With DFT (PBEsol), we obtain for ZnV2O6 [C2] (remark: doubtful: this method may have relaxed the cell to another structure than the given one) a lattice constant a of 9.893 Å, a lattice constant b of 3.606 Å and a lattice constant c of 6.735 Å.
Calculations on a vanadium atom occupying a W lattice site (site 2 of 2) in W₂BiCuO₈ [P1] (substituted fraction x = 1/8) with DFT (PBEsol) yield a lattice constant a of 4.974 Å, a lattice constant b of 5.987 Å, a lattice constant c of 6.175 Å, a mean distance from the doped site to its 6 nearest neighbours of 1.926 Å and a change in volume per atom of -1.405 %.
With DFT (r2SCAN), we obtain for NbV2Ga2 [P4/mbm] a lattice constant a of 6.780 Å and a lattice constant c of 3.239 Å.
Calculations on a Cd atom occupying a Cu lattice site in CuCs₅O₂Te [P4/mmm] (substituted fraction x = 1/4) with DFT (r2SCAN) yield a lattice constant a of 5.997 Å, a lattice constant c of 9.676 Å, a mean distance from the doped site to its 2 nearest neighbours of 1.962 Å and a change in volume per atom of 2.271 %.
With DFT (r2SCAN), we obtain for a Bi atom occupying a Sn lattice site in hexagonal SnNi₃ (substituted fraction x = 1/6) a lattice constant a of 5.267 Å, a lattice constant c of 4.228 Å, a mean distance from the doped site to its 12 nearest neighbours of 2.669 Å and a change in volume per atom of 1.325 %.
With r²SCAN+D3(BJ), we obtain for TiSnS2Se2 [P-3m1] a lattice constant a of 3.635 Å and a lattice constant c of 11.92 Å.
With DFT (r2SCAN), we obtain for Pd₃Sc₂Mg [P4/mmm] a lattice constant a of 3.306 Å, a lattice constant c of 9.447 Å, a density of 6.971 g/cm³, a mean distance to the nearest neighbour of 2.811 Å and a shortest distance between two atoms of 2.799 Å.
Calculations on Cu₃BaO₄ [Cmmm] with DFT (PBEsol) yield a lattice constant a of 5.470 Å, a lattice constant b of 10.94 Å and a lattice constant c of 3.933 Å. Experiment gives it a = 5.5, b = 10.98 Å (X-ray diffraction, on the paper's own axes).
Calculations on a Sb atom occupying a Se lattice site (site 5 of 6) in ZnRb₂P₂Se₆ [P-1] (substituted fraction x = 1/24) with DFT (PBEsol) yield a lattice constant a of 7.376 Å, a lattice constant b of 7.923 Å, a lattice constant c of 12.45 Å, a mean distance from the doped site to its 2 nearest neighbours of 2.597 Å and a change in volume per atom of 0.830 %.
Calculations on As substituting for Ga in Ga2S2Te [I41md] (1 in 12) with hybrid DFT (HSE06) yield a lattice constant a of 7.158 Å, a lattice constant c of 10.70 Å, a mean distance from the doped site to its 4 nearest neighbours of 2.583 Å and a change in volume per atom of 3.779 %.
With DFT (r2SCAN), we obtain for In₃CuAu₁₂ [Amm2] a lattice constant a of 4.714 Å, a lattice constant b of 11.58 Å and a lattice constant c of 10.46 Å.
Calculations on a Zn atom occupying a Ca lattice site in Al₂CaO₄ [P2₁/m] (substituted fraction x = 1/4) with DFT (PBEsol) yield a lattice constant a of 5.578 Å, a lattice constant b of 3.763 Å, a lattice constant c of 7.004 Å, a mean distance from the doped site to its 7 nearest neighbours of 2.449 Å and a change in volume per atom of -0.294 %.
Calculations on Se substituting for S (site 4 of 6) in TlSbP2S6 [P21] (1 in 24) with DFT (r2SCAN) yield a lattice constant a of 6.673 Å, a lattice constant b of 7.915 Å, a lattice constant c of 9.711 Å, a mean distance from the doped site to its nearest neighbour of 2.124 Å and a change in volume per atom of 0.480 %.
Calculations on Mn substituting for Ti in TiRh2Sn [I4/mmm] (1 in 8) with DFT (r2SCAN) yield a lattice constant a of 4.142 Å, a lattice constant c of 7.229 Å, a mean distance from the doped site to its 12 nearest neighbours of 2.827 Å and a change in volume per atom of -0.062 %.
Calculations on B8 MgTe with DFT (PBEsol) yield a lattice constant a of 4.179 Å and a lattice constant c of 6.814 Å.
Calculations on a Te atom occupying an I lattice site (4-fold site) in EuI₂ [P2₁/c] (substituted fraction x = 1/16) with DFT (PBEsol) yield a lattice constant a of 7.466 Å, a lattice constant b of 8.035 Å, a lattice constant c of 7.768 Å, a mean distance from the doped site to its 4 nearest neighbours of 3.158 Å and a change in volume per atom of -0.531 %.
Calculations on Cl substituting for F in KF [Pm-3m] (1 in 16) with hybrid DFT (HSE06) yield a lattice constant a of 3.277 Å, a mean distance from the doped site to its 8 nearest neighbours of 2.994 Å and a change in volume per atom of 4.777 %.
With DFT (r2SCAN), we obtain for a Pb atom occupying a Ga lattice site in GaMg₂SbN₄ [Pmn2₁] (substituted fraction x = 1/4) a lattice constant a of 6.686 Å, a lattice constant b of 5.903 Å, a lattice constant c of 5.405 Å, a mean distance from the doped site to its 4 nearest neighbours of 2.266 Å and a change in volume per atom of 3.886 %.
With DFT (r2SCAN), we obtain for a Cl atom occupying an O lattice site (next to 1 Pd) in PdSr₂O₄ [Pbam] (substituted fraction x = 1/16) a lattice constant a of 6.133 Å, a lattice constant b of 9.871 Å, a lattice constant c of 3.413 Å, a mean distance from the doped site to its nearest neighbour of 2.263 Å and a change in volume per atom of 4.085 %.
Calculations on Sn₃Pd₁₂Ti [P4/mmm] with DFT (r2SCAN) yield a lattice constant a of 3.977 Å and a lattice constant c of 15.88 Å.
With DFT (r2SCAN), we obtain for ZnN6 [P1] a lattice constant a of 5.630 Å, a lattice constant b of 6.174 Å and a lattice constant c of 7.158 Å.
Calculations on a Cd atom occupying a Ti lattice site in L12 Pd₃Ti (substituted fraction x = 1/8) with DFT (r2SCAN) yield a lattice constant a of 3.910 Å, a mean distance from the doped site to its 12 nearest neighbours of 2.823 Å and a change in volume per atom of 0.911 %.
Calculations on CoPt2Ni [I4/mmm] with DFT (r2SCAN) yield a lattice constant a of 3.828 Å, a lattice constant c of 7.245 Å, a density of 15.88 g/cm³, a mean distance to the nearest neighbour of 2.635 Å and a shortest distance between two atoms of 2.635 Å.
With DFT (PBEsol), we obtain for CoPdNi [P3m1] a lattice constant a of 2.593 Å and a lattice constant c of 24.77 Å.
Calculations on a Mn atom occupying a Rh lattice site in ZnPtRhTi [I-4m2] (dopant: Mn, 12.5%) with DFT (r2SCAN) yield a lattice constant a of 4.021 Å, a lattice constant c of 7.086 Å, a mean distance from the doped site to its 12 nearest neighbours of 2.746 Å and a change in volume per atom of 0.326 %.
With DFT (r2SCAN), we obtain for an O atom occupying a N lattice site in Y₄N₃ [Pm-3m] (substituted fraction x = 1/24) a lattice constant a of 4.897 Å, a mean distance from the doped site to its 6 nearest neighbours of 2.488 Å and a change in volume per atom of -0.155 %.
Calculations on anticotunnite Cs₂S with hybrid DFT (HSE06) yield a lattice constant a of 8.734 Å, a lattice constant b of 5.407 Å, a lattice constant c of 10.49 Å, a density of 3.994 g/cm³, a mean distance to the nearest neighbour of 3.451 Å and a shortest distance between two atoms of 3.433 Å. Measurements on Cs2S (Pnma) find a = 8.571, b = 5.383, c = 10.385 Å (diffraction, on the paper's own axes) and a density of 4.19 g/cm³ (direct density measurement).
With DFT (r2SCAN), we obtain for a Mg atom occupying an In lattice site in In₄NiPd [Fmmm] (substituted fraction x = 1/16) a lattice constant a of 9.001 Å, a lattice constant b of 9.002 Å, a lattice constant c of 11.59 Å, a mean distance from the doped site to its 4 nearest neighbours of 2.743 Å and a change in volume per atom of -0.438 %.
With DFT (r2SCAN), we obtain for Al substituting for Ga (next to 2 As and 2 Bi) in Ga4As3Bi [C2] (1 in 24) a lattice constant a of 8.273 Å, a lattice constant b of 11.73 Å, a lattice constant c of 4.116 Å, a mean distance from the doped site to its 4 nearest neighbours of 2.543 Å and a change in volume per atom of 0.045 %.
Calculations on Zn substituting for Al (site 1 of 6) in Al2AsSb [Pm] (1 in 12) with DFT (r2SCAN) yield a lattice constant a of 7.290 Å, a lattice constant b of 4.118 Å, a lattice constant c of 10.36 Å, a mean distance from the doped site to its 4 nearest neighbours of 2.544 Å and a change in volume per atom of -0.671 %.
Calculations on ordered Sr₀.₅Ca₀.₅TiN₂ [P4mm] with DFT (r2SCAN) yield a lattice constant a of 3.839 Å and a lattice constant c of 7.621 Å.
With DFT (r2SCAN), we obtain for Sr3In4Ge2 [C2/m] a lattice constant a of 12.21 Å, a lattice constant b of 4.650 Å, a lattice constant c of 9.448 Å, a density of 5.606 g/cm³, a mean distance to the nearest neighbour of 2.943 Å and a β of the conventional cell of 106.7 °.